{"compound": "Au6CdSb", "space_group": "Pmm2", "method": "DFT (PBEsol)", "cell volume per atom [Å³ per atom]": 18}
{"compound": "Hg2PbBi5", "space_group": "Cm", "method": "DFT (PBEsol)", "cell volume per atom [Å³ per atom]": 29}
{"compound": "AgIrO6Pt2", "space_group": "R3", "method": "r2SCAN+rVV10", "cell volume per atom [Å³ per atom]": 12}
{"compound": "NTi6Y2", "space_group": "P-3m1", "method": "PET-OMAD-S (machine-learned potential)", "cell volume per atom [Å³ per atom]": 18}
{"compound": "HgZn6S7", "space_group": "R3m", "method": "PET-MAD-S 1.6 (machine-learned potential)", "cell volume per atom [Å³ per atom]": 20}
{"compound": "diarsenic trisulfide", "space_group": "P-1", "system": "ε_biax = +1% in the (001) plane", "method": "r2SCAN+D3(BJ)", "cell volume per atom [Å³ per atom]": 25, "expt.": "unstrained As2S3 (P-1): volume = 24.42 Å³/atom (diffraction)"}
{"compound": "WMo3Se8", "space_group": "P-6m2", "system": "-3% biaxial strain in the (0001) plane", "method": "GFN1-xTB (tight binding)", "remark": "doubtful: it relaxed to a cell whose proportions differ from the given one's by over 8%", "cell volume per atom [Å³ per atom]": 19}
{"compound": "CoGe3Mn3Ru", "space_group": "P6322", "method": "MACE-MPA-0 (machine-learned potential)", "cell volume per atom [Å³ per atom]": 14}
{"compound": "Ti2WCr3", "space_group": "P4/mmm", "method": "DFT (PBEsol)", "cell volume per atom [Å³ per atom]": 13}
{"compound": "Cs2RbAsF6", "space_group": "Fm-3m", "method": "hybrid DFT (HSE06)", "cell volume per atom [Å³ per atom]": 21}
{"compound": "C4H12Br2CuN20", "space_group": "P4nc", "method": "rVV10", "cell volume per atom [Å³ per atom]": 11}
{"compound": "FIRb", "space_group": "I4/mmm", "method": "WC", "cell volume per atom [Å³ per atom]": 29}